{"compound": "CuGaSSe", "space_group": "Pmm2", "system": "+2% equibiaxial strain in (001)", "method": "PET-OMAD-S+D3(BJ) (machine-learned potential)", "energy relative to the unstrained structure [meV per atom]": 3.978, "average in-plane normal stress (+ tensile, − compressive) [GPa]": 1.585}
{"compound": "Pt₅Pd₃Si₈", "space_group": "Pm", "system": "P = 1.5 GPa", "method": "DFT (PBE)", "density of states within about 0.4 eV of the Fermi energy [states/eV per atom]": 0.252}
{"compound": "LiScAs₂O₇", "space_group": "C2", "system": "+2.4% [100] uniaxial strain", "experiment": "LiScAs2O7 (C2): a = 6.79, b = 8.532, c = 4.845 Å (single crystal, 293 K, single-crystal X-ray diffraction, on the paper's own axes)", "method": "DFT (PBEsol)", "lattice parameter a [Å]": 6.928, "b-axis length [Å]": 8.549, "c [Å]": 4.845, "ρ_calc [g/cm3]": 3.741, "mean NN distance [Å]": 1.765, "minimum first-shell distance around Li [Å]": 2.109}
{"compound": "CdNi₃O₄", "space_group": "Pm3̄m", "system": "-0.5% [111] uniaxial strain", "method": "CHGNet 0.3.0 (machine-learned potential)", "average volume per atom [Å^3/atom]": 10.7}